First-principles data

crystal  space group  theory  bulk modulus K [GPa]  experiment
As2Te2Se  Immm  DFT-LDA  54  -
MgPbPAs  I2₁2₁2₁, orthorhombic  PET-MAD-S 1.6 (machine-learned potential)  51  -
BaAuIn₅  P4/mmm, tetragonal  GGA-PBEsol  49  -
B2NP  P3m1  GFN1-xTB (tight binding)  218  -
Y₄ZrTa₃As₄  C2/m, monoclinic  PET-OMat-S (machine-learned potential)  106  -
Ta₂NbAu  P4/mmm, tetragonal  GGA-PBEsol  205  -
Au2GeSe3  Cc  GGA-PBEsol  29  -
chalcopyrite magnesium silicon nitride  I4̄2d, tetragonal  r²SCAN  191  MgSiN2 (Pna21): bulk modulus 184 GPa (powder)